Simulation summary

- tetragonal CuAl₂ (No. 139): PBEsol mean density of states in a window of roughly ±0.2 eV centred on EF 0.382 states/eV per atom
- tetragonal Nb₄N₃, external pressure of 4 GPa: PBE mean density of states in a window of roughly ±0.2 eV centred on EF 0.408 states/eV per atom
- trigonal CdSnP₂ (No. 156), [11-20] axis strained uniaxially by +0.5%: PBE mean density of states in a window of roughly ±0.2 eV centred on EF 0.133 states/eV per atom, energy difference ΔE with respect to the unstrained lattice 0.129 meV/atom, longitudinal stress in uniaxial tension (+) or compression (−) 0.293 GPa
- Mo (Im-3m), -0.75% biaxial strain in the (001) plane: RPBE mean density of states in a window of roughly ±0.2 eV centred on EF 0.623 states/eV per atom, average Fermi velocity 7.941 10⁵ m/s
- trigonal NbMoS₃Se (No. 156), external pressure of 1.5 GPa: LDA mean density of states in a window of roughly ±0.2 eV centred on EF 0.458 states/eV per atom
- Fe4SbAs (P4mm), -1.2% biaxial strain in the (110) plane: PBEsol mean density of states in a window of roughly ±0.2 eV centred on EF 0.932 states/eV per atom, spin polarization around the Fermi energy -50.16 %, max. atomic spin moment ms 2.454 Bohr magnetons, energy difference ΔE with respect to the unstrained lattice 3.413 meV/atom, direction-averaged in-plane stress σip (positive for tension) -3.296 GPa
- orthorhombic IrPdSi₂ (No. 31): r2SCAN mean density of states in a window of roughly ±0.2 eV centred on EF 0.160 states/eV per atom
- monoclinic ordered Ta₀.₅Nb₀.₅Si₀.₇₅Ge₀.₂₅ (No. 6), (001) biaxial strain, ε = +0.75%: WC mean density of states in a window of roughly ±0.2 eV centred on EF 0.421 states/eV per atom
- monoclinic Pt₃PdSi₄ (No. 6), [100] axis strained uniaxially by +2%: PBE mean density of states in a window of roughly ±0.2 eV centred on EF 0.256 states/eV per atom, energy difference ΔE with respect to the unstrained lattice 3.408 meV/atom, longitudinal stress in uniaxial tension (+) or compression (−) 3.553 GPa
- Ni3Zn (Pm-3m): PBEsol mean density of states in a window of roughly ±0.2 eV centred on EF 1.038 states/eV per atom, spin polarization around the Fermi energy -40.33 %, max. atomic spin moment ms 0.417 Bohr magnetons
- orthorhombic Ta₂CuAl (No. 47): r2SCAN mean density of states in a window of roughly ±0.2 eV centred on EF 0.473 states/eV per atom, average Fermi velocity 4.487 10⁵ m/s
- tetragonal CaIr₂As₂ (No. 139), keeping the CaCo₂As₂ lattice: r2SCAN mean density of states in a window of roughly ±0.2 eV centred on EF 0.422 states/eV per atom
- tetragonal CaIn₂Si₂ (No. 99), (001) biaxial strain, ε = +3%: PBEsol mean density of states in a window of roughly ±0.2 eV centred on EF 0.229 states/eV per atom, energy difference ΔE with respect to the unstrained lattice 13.54 meV/atom, direction-averaged in-plane stress σip (positive for tension) 2.605 GPa
- cubic Rb (No. 229): rev-vdW-DF2 mean density of states in a window of roughly ±0.2 eV centred on EF 0.878 states/eV per atom, average Fermi velocity 7.427 10⁵ m/s, Voigt–Reuss–Hill shear modulus 0.98 GPa, E_VRH 2.76 GPa, stiffness matrix element C11 4.98 GPa, stiffness matrix element C12 4.45 GPa; vs experiment: shear modulus = 0.91 GPa (bcc, 298 K, annealed), Young's modulus = 2.35 GPa (bcc, 298 K), C11 = 2.96 GPa (cubic, single crystal, 170 K), C12 = 2.44 GPa (single crystal, 298 K)
- hexagonal CrVS₄ (No. 187), (0001) biaxial strain, ε = +0.75%: rev-vdW-DF2 mean density of states in a window of roughly ±0.2 eV centred on EF 0.410 states/eV per atom, spin polarization around the Fermi energy -22.14 %, max. atomic spin moment ms 0.527 Bohr magnetons
- tetragonal Ta₃Hf₂C₅ (No. 139), keeping the Ta₃Ti₂C₅ lattice: r2SCAN mean density of states in a window of roughly ±0.2 eV centred on EF 0.245 states/eV per atom
- orthorhombic Ti₂MoVSi₄ (No. 25), (010) biaxial strain, ε = +1.5%: PBE mean density of states in a window of roughly ±0.2 eV centred on EF 0.656 states/eV per atom, energy difference ΔE with respect to the unstrained lattice 4.256 meV/atom, direction-averaged in-plane stress σip (positive for tension) 2.924 GPa
- tetragonal Zr₂CN (No. 123), external pressure of 8 GPa: PBEsol mean density of states in a window of roughly ±0.2 eV centred on EF 0.245 states/eV per atom, average Fermi velocity 8.140 10⁵ m/s
- hcp V: PBE mean density of states in a window of roughly ±0.2 eV centred on EF 1.831 states/eV per atom
- hexagonal Lu₂GaP₃ (No. 187): r2SCAN (remark: doubtful) mean density of states in a window of roughly ±0.2 eV centred on EF 0.206 states/eV per atom
- orthorhombic PtSn₄ (No. 68), (001) biaxial strain, ε = -1%: PBEsol mean density of states in a window of roughly ±0.2 eV centred on EF 0.297 states/eV per atom, energy difference ΔE with respect to the unstrained lattice 1.979 meV/atom, direction-averaged in-plane stress σip (positive for tension) -1.496 GPa
- Li2VOsO6 (R3), on the lattice of Li2NbOsO6: PBE mean density of states in a window of roughly ±0.2 eV centred on EF 0.545 states/eV per atom
- rhombohedral RuCo (No. 166): r2SCAN (remark: not the ground state) mean density of states in a window of roughly ±0.2 eV centred on EF 0.994 states/eV per atom, average Fermi velocity 4.351 10⁵ m/s, spin polarization around the Fermi energy 7.66 %, max. atomic spin moment ms 2.007 Bohr magnetons
- orthorhombic FePdB (No. 46): PBE mean density of states in a window of roughly ±0.2 eV centred on EF 0.637 states/eV per atom, spin polarization around the Fermi energy -42.15 %, max. atomic spin moment ms 2.292 Bohr magnetons
- LaZn (Pm-3m): WC mean density of states in a window of roughly ±0.2 eV centred on EF 1.011 states/eV per atom, average Fermi velocity 4.275 10⁵ m/s, Voigt–Reuss–Hill shear modulus 26.57 GPa, E_VRH 68.43 GPa, stiffness matrix element C11 74.20 GPa, stiffness matrix element C12 43.57 GPa
- hexagonal CaTiN₂ (No. 187), keeping the SrTiN₂ lattice: PBEsol (remark: doubtful) mean density of states in a window of roughly ±0.2 eV centred on EF 0.069 states/eV per atom
- Ti4Si3Ge (P2/m): PW91 mean density of states in a window of roughly ±0.2 eV centred on EF 0.531 states/eV per atom
- rutile MoO2 (P42/mnm), started as P21/c: PBE (remark: doubtful) mean density of states in a window of roughly ±0.2 eV centred on EF 0.303 states/eV per atom, spin polarization around the Fermi energy 66.93 %
- hexagonal ZrSSe (No. 187): LDA (remark: doubtful) mean density of states in a window of roughly ±0.2 eV centred on EF 0.281 states/eV per atom
- rock-salt HfN (No. 225): PBE mean density of states in a window of roughly ±0.2 eV centred on EF 0.305 states/eV per atom, average Fermi velocity 10.83 10⁵ m/s, Voigt–Reuss–Hill shear modulus 162.8 GPa, E_VRH 406.8 GPa, stiffness matrix element C11 584.8 GPa, stiffness matrix element C12 113.0 GPa; vs experiment: shear modulus = 141 GPa (isotropic average), Young's modulus = 498 GPa (rock salt, orientation average from single-crystal elastic constants), C11 = 679 GPa (295 K, neutron scattering), C12 = 119 GPa (295 K, neutron scattering)
- tetragonal ordered K₀.₂₅Na₀.₇₅In₀.₅Al₀.₅ (No. 115), [110] axis strained uniaxially by +1%: PBE mean density of states in a window of roughly ±0.2 eV centred on EF 0.194 states/eV per atom
- monoclinic HfCu (No. 8): PBEsol mean density of states in a window of roughly ±0.2 eV centred on EF 0.850 states/eV per atom